DFT results

InGaS₂ in C2/c, No. 15 / HSE06 hybrid DFT / calculated bandgap energy 2.11 eV
SnGe₂Si in I4̄2d, No. 122 / r2SCAN+rVV10 / enthalpy of formation 0.04 eV per atom
AgAlSiS₄ in I4̄, No. 82 / HSE06 hybrid DFT / volume 21.7 Å³/atom
SiO₂ in R3̄c, No. 167 / r2SCAN meta-GGA / shear modulus 87 GPa / E 214 GPa [expt.: SiO2 (amorphous, vitreous silica): Young's modulus 72 GPa; SiO2 (quartz, P3121): shear modulus 29.47 GPa (single crystal, effective shear modulus of the quartz crystal microbalance plate, not an isotropic average)]
Li₃Pr₂(BO₃)₃ in P2₁/c, No. 14 / HSE06 hybrid DFT (remark: 4f levels left out) / calculated direct gap Eg^dir 6.43 eV
Rb7LiPb8O12 in P1, (110) surface / r2SCAN meta-GGA / surface energy 0.39 J/m^2
(021)-oriented Ru₃OsGeSi₃ surface in P2₁, No. 4 / r2SCAN meta-GGA (remark: may be polar) / surface energy 2.19 J/m^2
Cs₂Cd₆S₇ in P4̄2₁m, No. 113 / r2SCAN+rVV10 / enthalpy of formation -0.94 eV per atom
Pt₁₂Cu₈Be in C2/m, No. 12 / r2SCAN meta-GGA / total magnetic moment per atom 0.00 Bohr magnetons per atom
Cs₂GaBTe₅ in P1̄, No. 2 / r2SCAN+rVV10 / mean surface energy of the equilibrium morphology 0.21 J/m^2 / dominant facet family's share of the equilibrium crystal shape (ECS) area 24 % / equilibrium morphology flatness 1.07 / elongation of the Wulff shape 1.89 / degree of sphericity of the equilibrium crystal habit 0.87 / E_form (5 nm NP) -0.525 eV per atom
TiSeS in P6₃mc, No. 186 / r2SCAN+rVV10 / crystal density 4.27 g cm⁻³ / atomisation energy per atom 4.83 eV per atom
Sn₃(BO₃)₄ in R3̄, No. 148 / r2SCAN+rVV10 / volume 10.6 Å³/atom
ZnGa₁₄GeN₁₆ in Pmm2, No. 25 / r2SCANh / volume 11.3 Å³/atom
GaAl₂Se₃ in P3̄c1, No. 165 / r2SCAN+D4 / shear modulus 17 GPa / E 43 GPa
Sc₆WC₆ in R3̄, No. 148 / r2SCAN meta-GGA / calculated bandgap energy 0.00 eV
Ag₂BeSiSe₂S₂ in Pc, No. 7 / r2SCAN+rVV10 / bulk modulus B 69 GPa
Fe₄GeBAs in P4/mbm, No. 127 / r2SCAN meta-GGA / volume 12.1 Å³/atom
MgSi4C4O in P3m1 / r2SCAN+rVV10 / enthalpy of formation -0.81 eV per atom
Ca3SiO in R-3 / HSE06 hybrid DFT / calculated bandgap energy 0.00 eV [expt.: Ca3SiO (Pnma): band gap 0.87 eV (powder, diffuse reflectance)]
IrS₂ in P1̄, No. 2 / r2SCAN meta-GGA / volume 19.1 Å³/atom [expt.: IrS2 (Pnma): volume 16.54 Å³/atom (diffraction)]
MgBeSi2N4 in I-4, interstitial H / r2SCAN meta-GGA (remark: in a cell of 24 atoms) / binding energy of an extra hydrogen atom to the host lattice -2.68 eV / relaxation volume of one H interstitial 5.5 Å^3
AgAl23Sn12Te12 in P1 / HSEsol / total magnetic moment per atom 0.00 Bohr magnetons per atom
Mg₃Mo₇O₂₄ in R3̄c, No. 167 / r2SCAN+U / volume 16.0 Å³/atom
YCl₂ in P6₃/mmc, No. 194 / HSE06 hybrid DFT / calculated bandgap energy 1.02 eV